HSE06+D3 predicts that delafossite silver indium oxide in R-3m has a formation enthalpy of -1.08 eV atom⁻¹.

r2SCAN-L gives cubic silicon diphosphide a formation enthalpy of -0.10 eV atom⁻¹.

Experimentally, RhPb (P6/mmm) has a formation enthalpy of -33 kJ/mol (high-temperature direct synthesis calorimetry). DFT (PBE) predicts that RhPb in P6/mmm has a formation enthalpy of -0.06 eV atom⁻¹.

BEEF-vdW gives K3SmAs2S8 in C2/c a formation enthalpy of -0.96 eV atom⁻¹.

r2SCAN meta-GGA predicts that KTiO(AsO4) in Pna21 has an atomization energy per atom of 5.18 eV atom⁻¹.

Experiment gives BaWO4 (I41/a) a highest zone-centre phonon of 925 cm⁻¹ (spontaneous Raman). PET-OMat, harmonic, on a structure that the potential relaxed and DFT didn't predicts that tetragonal barium tungsten oxide (remark: without LO-TO splitting) has a highest Γ-point phonon frequency of 869 cm-1.

In experiments on CsB3O5 (P212121), a = 6.213, b = 8.521, c = 9.17 Å (diffraction, on the paper's own axes). optB88-vdW gives CsB3O5 (caesium triborate) in P2_12_12_1 a lattice parameter a of 6.191 Å, a lattice parameter b of 8.524 Å and a lattice constant c of 9.172 Å.

r2SCAN meta-GGA predicts that Ba5Ta4O15 in P-3m1 (on the r2SCAN+D4 structure) (remark: of the electrons alone, at long wavelengths) has a refractive index n of 2.10 and a birefringence of 0.110.

PBE0 gives chalcopyrite cadmium tin diarsenide in I-42d a bulk modulus K of 56 GPa.

Measurements on LiFePO4 (Pnma) find an ordered moment of 4.09 μB (olivine, orthorhombic, for Fe, quoted from earlier work). HSE06 hybrid DFT predicts that LiFePO4 in Pnma has a spin magnetic moment μS on the iron atom of 3.46 μB.

Measurements on Sb5O7I (P21/c) find an optical gap of 3.3 eV (2MC, single crystal, 298 K, optical absorption edge). HSE06+D3 predicts that Sb5O7I in P21/c has a theoretical band gap of 3.55 eV.

DFT-LDA gives calcite-type iron(III) borate (remark: the same as without the splitting, since it is a metal in LDA) a highest vibrational frequency at Γ including longitudinal-transverse optical splitting of 1239 cm-1.

In the lab, BaMn2As2 (I4/mmm) shows a Debye temperature of 246 K (tetragonal ThCr2Si2-type, calorimetric, low-temperature heat capacity). PBE0 gives BaMn2As2 (barium manganese arsenide) in I4/mmm a θD of 257 K.

PET-OMat (a learned potential that was trained on PBE), at its own relaxed structure and not DFT's predicts that MnIrSn in F-43m has a formation enthalpy of -0.07 eV atom⁻¹.

When PrAs (Fm-3m) is measured, a = 6.01 Å (NaCl type, 298 K). DFT (PBEsol) gives PrAs (praseodymium monoarsenide) in Fm-3m a lattice parameter a of 6.002 Å.

In experiments on PdPb2 (I4/mcm), the Debye temperature is 152 K (calorimetric, low-temperature specific heat). rev-vdW-DF2 predicts that PdPb2 in I4/mcm has a longitudinal elastic wave velocity of 2.82 km s⁻¹, a transverse sound velocity of 1.24 km s⁻¹ and a θD of 144 K.